Calculated properties

| Crystal | Symmetry | Theory | Result | experiment |
|---|---|---|---|---|
| LiLuC | F-43m | DFT-PBEsol | average electron effective mass 0.76 m0 | - |
| Zr2ZnAl3 | R-3m | PET-MAD-S 1.6 (machine-learned potential) | average volume per atom 17 Å^3/atom | - |
| LaAgAs | P-6m2, no. 187 | SevenNet-0 (machine-learned potential) | E_f -0.9 eV/atom | - |
| matlockite-type BaFBr | - | revM06 | average volume per atom 26 Å^3/atom | volume 25.20 Å³/atom (diffraction) |
| CuGa3P2Se2 | P-4m2, no. 115 | r2SCAN+rVV10 | hole effective mass (harmonic mean over directions) 0.314 m0 | - |
| beta-tellurium(VI) oxide | - | DFT-r2SCAN | compression modulus 115 GPa | - |
| ScPtZn | I4mm | PET-OMat-S (machine-learned potential) | Hill shear modulus 43.76 GPa; polycrystalline Young's modulus (Hill) 116.6 GPa; stiffness matrix element C11 145.8 GPa; stiffness matrix element C12 110.4 GPa; stiffness matrix element C13 82.44 GPa; stiffness matrix element C33 199.7 GPa | - |
| SrMgNBr | R-3m, no. 166 | DFT-PBEsol | E_f -1.2 eV/atom | - |